DFT results

| compound | symmetry | case | experiment | functional | mean atomic volume [A^3/atom] |
|---|---|---|---|---|---|
| α-stannous oxide | P4/nmm | - | volume = 18.13 Å³/atom (296 K, diffraction) | rev-vdW-DF2 | 17.9 |
| Ca<sub>2</sub>Y<sub>2</sub>CAs<sub>2</sub> | P-6m2 | - | - | PET-OMat-S (machine-learned potential) | 26.0 |
| BaAl<sub>2</sub>HfO<sub>6</sub> | P4/mmm | external pressure of 2.5 GPa | - | DFT-PBE | 10.6 |
| Mg<sub>2</sub>HgSeTe<sub>2</sub> | I-4m2 | - | - | WC | 31.2 |